How well do first-principles methods describe LaMn2Ge2 (I4/mmm)?

Net moment
- calculated, GGA-PBE: 0.809 μB/atom
- calculated, rSCAN: 1.302 μB/atom
- calculated, WC: 0.826 μB/atom
- calculated, LDA: 0.71 μB/atom
- calculated, r2SCAN+rVV10: 0 μB/atom
- calculated, AM05: 0.755 μB/atom
- calculated, GGA-PBEsol: 0.766 μB/atom
- calculated, TPSS: 0.844 μB/atom
- calculated, r²SCAN: 0 μB/atom
- experiment: 0.624 μB/atom (roughly, the net moment of a noncollinear order, at 10 K, by SQUID magnetometry, on a single crystal)
- experiment: 0.62 μB (saturation moment per atom, single crystal, 0 K, magnetization)

Lattice constant c
- calculated, GGA-PBE: 11.13 Å
- calculated, GGA-PBEsol: 10.91 Å
- experiment: 10.985 Å (ThCr2Si2 type, powder, X-ray diffraction)
- experiment: 10.996 Å
- experiment: 10.95 Å (single crystal, X-ray diffraction)

Lattice constant a
- calculated, GGA-PBE: 4.056 Å
- calculated, GGA-PBEsol: 4.001 Å
- experiment: 4.198 Å (ThCr2Si2 type, powder, X-ray diffraction)
- experiment: 4.19 Å (single crystal, X-ray diffraction)
- experiment: 4.196 Å (ThCr2Si2-type tetragonal, 300 K, powder XRD)
- experiment: 4.204 Å